Calculated properties

AlB2-type TaB2 in P6/mmm, -3% biaxial strain in the (11-20) plane, other dimensions held
functional: r2SCAN meta-GGA
remark: without LO-TO splitting
top optical phonon: 911 cm-1

tetragonal LaIrSi3 in I4mm, (001)-plane biaxial strain: -1%
functional: DFT (PBE)
density of states within about 0.2 eV of the Fermi level: 0.322 states/eV per atom
energy relative to the unstrained cell: 2.570 meV/atom
mean in-plane stress, positive in tension: -2.257 GPa

cubic BN in F-43m, (111)-plane biaxial strain: -1%
functional: DFT (PBE)
hole mass (harmonic mean over directions): 0.520 m_e
energy relative to the unstrained cell: 3.908 meV/atom
mean in-plane stress, positive in tension: -10.71 GPa

rhombohedral InBPSb in R3m, (0001)-plane biaxial strain: +3%
functional: DFT (PBEsol)
volume: 22.5 Å³/atom

tetragonal ordered Si0.5Ge0.25Sn0.25 in P-4m2, (001)-plane biaxial strain: -1.5%
functional: GFN1-xTB (tight binding)
energy relative to the unstrained cell: 3.074 meV/atom
mean in-plane stress, positive in tension: -1.287 GPa

NiAs-type SnCu in P63/mmc
functional: r2SCAN meta-GGA
volume: 18.6 Å³/atom
measured: volume 19.33 Å³/atom (diffraction)

rhombohedral ordered Ga0.5Al0.5N in R3m, ε_[1-100] = -1%, uniaxial
functional: PBEsol on HSE06 bands + spin-orbit coupling
electron mobility at 300 K (mean over directions): 1313 cm²/(V s)
electron mobility at 300 K (along the stress): 1236 cm²/(V s)
electron mobility at 300 K (across the stress, on average): 1351 cm²/(V s)
hole mobility at 300 K (mean over directions): 84.87 cm²/(V s)
hole mobility at 300 K (along the stress): 179.2 cm²/(V s)
hole mobility at 300 K (across the stress, on average): 37.69 cm²/(V s)
measured: Ga0.5Al0.5N (alloy, P63mc): electron mobility 33.6 cm²/(V s) (film, doped, 1.4e+18 carriers per cm³, 295 K, Hall mobility, van der Pauw Hall effect); Ga0.5Al0.5N (alloy, wurtzite, P63mc): hole mobility 2.7 cm²/(V s) (film, 2.2e+17 carriers per cm³, p-type, Mg-doped, on AlN/sapphire template)

tetragonal MoW2 in I4/mmm
functional: DFT-LDA
elastic constant C13: 207.4 GPa
elastic constant C33: 548.0 GPa
elastic constant C44: 136.2 GPa
Poisson's ratio (Hill average): 0.300
longitudinal speed of sound in a polycrystal: 5.549 km/s
transverse speed of sound in a polycrystal: 2.968 km/s

trigonal Sc3RhAu2 in P-3m1
functional: PET-OMAD-S (machine-learned potential)
energy of formation: -0.85 eV/atom

cubic Mg2GeO4 in Fd-3m
functional: PET-MAD-S 1.6 (machine-learned potential)
volume: 10.0 Å³/atom
measured: volume 10.01 Å³/atom (diffraction)

B2 CoAl
functional: DFT (PBEsol)
density: 6.344 g/cm³
mean distance to the nearest neighbour: 2.444 Å
lattice constant a: 2.823 Å
mean distance from the Al site to its 8 nearest neighbours: 2.444 Å
measured: density 6.14 g/cm³ (B2, from lattice parameters), a = 2.87 Å (β, cP2)

tetragonal ordered AlAs0.5Sb0.5 in P-4m2, at a pressure of 4 GPa
functional: PET-OMat-S (machine-learned potential)
mean lattice thermal conductivity at 300 K: 35.41 W/(m K)
lattice thermal conductivity across the c axis at 300 K: 37.34 W/(m K)
lattice thermal conductivity along the c axis at 300 K: 31.55 W/(m K)
mean lattice thermal conductivity at 300 K with a single isotope of each element: 35.97 W/(m K)